formula & symmetry & case & expt. & method & remark & result \\
\hline
yttrium(II) oxide & R-3m, #166 & neutral yttrium vacancy defect (6-fold site), 28-atom cell, Y-rich & - & r²SCAN & - & formation energy 5.70 eV \\
Sc3AgAl3Ge2 & P-62m & (10-10) surface, 11.7 Å film & - & vdW-DF3-opt2 & - & work function 3.58 eV \\
Pd$_3$In (100) surface & Pmmn, #59 & 4.6 Å film & - & GGA-PBEsol & - & surface energy 1.42 J/m2 \\
C54 titanium disilicide & Fddd, #70 & rhenium atom occupying a silicon lattice site, 1 in 24 & - & PET-OMat-S (machine-learned potential) & - & substitution energy 1.37 eV \\
Y3InS & Cmcm & - & - & r²SCAN & - & lattice constant a 3.966 Å; lattice constant b 12.95 Å; lattice constant c 10.30 Å \\
beta-GaSe & P63/mmc & W substituting for Ga, 1 in 16 & undoped GaSe (P63/mmc): band gap = 2.0 eV & HSE06+D3(BJ) & - & calculated widest gap near the Fermi level 0.487 eV; calculated gap between filled and empty levels 0.000 eV; net spin moment of the cell 1 μB; largest spin moment on one atom 0.799 μB \\
Cs3Rb2CuBi2 & R-3m & - & - & GGA-PBEsol & doubtful & static dielectric constant 15.4 \\
CsMgZn$_3$P$_3$ & Pmm2, #25 & - & - & LDA & - & hole mass (harmonic mean over directions) 0.377 m_e \\
Ba$_2$LaTaO$_6$ & R-3, #148 & calcium atom occupying a barium lattice site, 1 in 8 & - & mTASK & - & calculated widest gap near the Fermi level 5.210 eV; calculated gap between filled and empty levels 5.210 eV \\
InGa$_2$As$_3$ & Pmm2, #25 & neutral gallium vacancy defect (site 2 of 3), 24-atom cell & - & HSE & - & calculated widest gap near the Fermi level 0.250 eV; calculated gap between filled and empty levels 0.000 eV \\
Cs$_4$BeP$_2$ (11-20) surface & R-3m, #166 & 9.0 Å film & - & GGA-PBEsol & - & ionization potential 2.40 eV \\
BaMgAu2Al2 & P-3m1 & (11-20) surface, 6.7 Å film & - & r2SCAN+D4 & - & density of states within about 0.2 eV of the Fermi level 0.643 states/eV per atom \\